[GW (G0W0@r2SCAN)] monoclinic NaScAs2O7 (C2, #5): calculated energy gap = 6.99 eV
[HSE06 hybrid DFT] urusovite CuAlO(AsO4): calculated energy gap = 4.43 eV
[HSE06 hybrid DFT] monoclinic Rb2AcSbTe4 (P2/m, #10): calculated energy gap = 1.68 eV
[HSE06 hybrid DFT] BaCo2(PO4)2 (P-3): calculated energy gap = 5.08 eV
[HSE06 hybrid DFT] orthorhombic Ba2PrInSe5 (Cmc2_1, #36) (remark: 4f levels left out): calculated energy gap = 1.90 eV
[r2SCAN meta-GGA] monoclinic Ca2MgPt2In3 (Cm, #8): calculated energy gap = 0.00 eV
[r2SCAN+rVV10] NH4NaSO4·2H2O (P212121): calculated energy gap = 5.71 eV
[HSE06 hybrid DFT] hexagonal Ca2CuBe2P3 (P6_3/mmc, #194): calculated energy gap = 0.37 eV
[HSE06 hybrid DFT] tetragonal LiCaSnN (I4mm, #107): calculated energy gap = 0.00 eV
[GW (G0W0@r2SCAN)] monoclinic SiSeS (C2/m, #12): calculated energy gap = 4.11 eV
[r2SCAN meta-GGA] cubic VMnFeCo (F-43m, #216): calculated energy gap = 0.00 eV
[r2SCAN meta-GGA] monoclinic Ca3AgSn3 (C2/m, #12): calculated energy gap = 0.00 eV
[r2SCAN meta-GGA] tetragonal LaMgPtGe2 (I-4m2, #119): calculated energy gap = 0.00 eV
[r2SCAN meta-GGA] cubic Mg4PtZn (F-43m, #216): calculated energy gap = 0.00 eV
[HSE06 hybrid DFT] monoclinic Ca3TbTi4O12 (Pm, #6) (remark: 4f levels left out): calculated energy gap = 0.00 eV
[r2SCAN meta-GGA] cubic MgWRu2 (Fm-3m, #225): calculated energy gap = 0.00 eV
[HSE06 hybrid DFT] orthorhombic K3(O2)2Cl (Immm, #71): calculated energy gap = 2.13 eV
[HSE06 hybrid DFT] rhombohedral ZrTeS (R3m, #160): calculated energy gap = 0.20 eV
[HSE06 hybrid DFT] Ca2NH (Fd-3m): calculated energy gap = 2.44 eV
[HSE06 hybrid DFT] monoclinic Na2ZnPH (P2_1/m, #11): calculated energy gap = 2.23 eV
[r2SCAN meta-GGA] tetragonal YPd5Sn (P4/mmm, #123): calculated energy gap = 0.00 eV
[r2SCAN+rVV10] monoclinic In5GaI6 (C2/m, #12): calculated energy gap = 1.21 eV
[r2SCAN meta-GGA] U2PuN3 (Immm): calculated energy gap = 0.00 eV
[HSE06 hybrid DFT] hexagonal YbCdSn (P-62m, #189): calculated energy gap = 0.00 eV; vs experimental value: band gap = 0 eV (a metal, no gap)